Task: estimate the HSE result for RbKPtS2 (Imm2, #44).
Answer: calculated direct band gap 3.09 eV, calculated band gap including spin-orbit coupling 2.42 eV and calculated direct band gap with SOC 3.01 eV

Task: estimate the r²SCAN result for CaLa6In5 (Immm, #71).
Answer: unscreened free-electron (Drude) plasma energy 1.93 eV, smallest principal value of unscreened ħω_p 1.77 eV, first (lowest) plasmon energy 11.31 eV, Q_LSP (−ε′/ε″) at 633 nm 0.15, solar absorptance at zero transmittance 41 % and light transmittance τv of a 10 nm layer 25 %

Q: What does r²SCAN give for Na2HfTeO6 (R-3, #148)?
A: The Hf quadrupolar coupling constant CQ (absolute value) is 184 MHz, the highest Hf NQR frequency is 39.5 MHz, the electric field gradient Vzz at Te is -0.053 ×10²¹ V/m², the EFG asymmetry (Te) is 0.00, the electric field gradient Vzz at O is 11.2 ×10²¹ V/m² and the EFG asymmetry (O) is 0.03.

Task: estimate the r2SCAN+rVV10 result for CsAgPb2Br6 (R3, #146).
Answer: average Bader volume of Cs 40.8 Å³, average Bader volume of Ag 21.7 Å³, average Bader volume of Pb 25.7 Å³ and average Bader volume of Br 39.9 Å³

Q: What does r²SCAN give for ScZr2Cu2 (P4/mbm, #127)?
A: The first-neighbor distance r(Cu–Cu) is 2.58 Å, the NN Zr–Cu separation is 2.75 Å and the NN Sc–Cu separation is 2.96 Å.

Q: What does r²SCAN give for LiMgPdSn-type MnCoNiAl?
A: The μ_0M_s is 1.24 T and the spin polarisation at the Fermi level is 100 %.
In the lab, MnCoNiAl (alloy, Pm-3m) shows a saturation moment per atom of 1.17 μB (0 K, VSM at 1.5 T).

Q: What does r²SCAN give for LiYb3Cd2 (P-3m1, #164)?
A: The NN Yb–Cd separation is 3.20 Å and the NN Li–Yb separation is 3.26 Å.

Q: What does r²SCAN give for La4AgGa3 (P4/mmm, #123)?
A: The optical dielectric constant (real part, 633 nm) is -3.9 and the imaginary part of the dielectric function at 633 nm is 21.